Calculated properties

formula, symmetry, case, method, remark, result, lab value
tetragonal GeO2, -, external pressure of 15 GPa, r2SCAN+D3(BJ)-ATM, without LO-TO splitting, highest phonon wavenumber at q = 0 (without LO–TO splitting) 932 1/cm, "GeO2 (rutile-type, P42/mnm) at ambient pressure: highest zone-centre phonon = 873 cm⁻¹ (300 K, micro-Raman spectroscopy)"
monoclinic ScIn2AlO6, No. 8, -1% [100] uniaxial strain, DFT-PBE, -, strain energy 0.450 meV per atom; axial stress under uniaxial loading (tensile positive) -0.914 GPa, -
rhombohedral Zn4S2SeTe, No. 160, -, DFT-PBEsol, -, ΔEf -0.6 eV per atom, -
WS2, -, 2D sheet, DFT-r2SCAN, -, mean 2D Young's modulus 148.1 N/m, -
monoclinic Hf3TiS8, No. 10, biaxially strained by +1.5% in the (001) plane, PET-OMAD-S+D3(BJ) (machine-learned potential), -, strain energy 4.229 meV per atom; direction-averaged in-plane stress σip (positive for tension) 2.291 GPa, -
Mo3Ag, P2/m, -, EAM (force field), -, atomic volume 16 Å³/atom, -
In3GaSbP3, R3m, -1% biaxial strain in the (0001) plane, DFT (LDA), doubtful: the gap is so narrow that the bands may be crossed or inverted, theoretical lowest direct bandgap 0.042 eV, -
tetragonal Cu2Sb, No. 129, -, r2SCAN+SOC, -, atomic volume 16 Å³/atom, volume = 16.28 Å³/atom (diffraction)